{"formula": "alpha-silicon nitride", "case": "(0001)-plane biaxial strain: +0.8%", "lab value": "unstrained Si3N4 (P31c): volume = 10.49 Å³/atom (diffraction)", "xc": "PET-MAD-S 1.6+D3(BJ) (machine-learned potential)", "volume [Å3/atom]": 10}
{"formula": "Zn3SSe2", "sg": "P-3m1", "xc": "LDA", "volume [Å3/atom]": 17}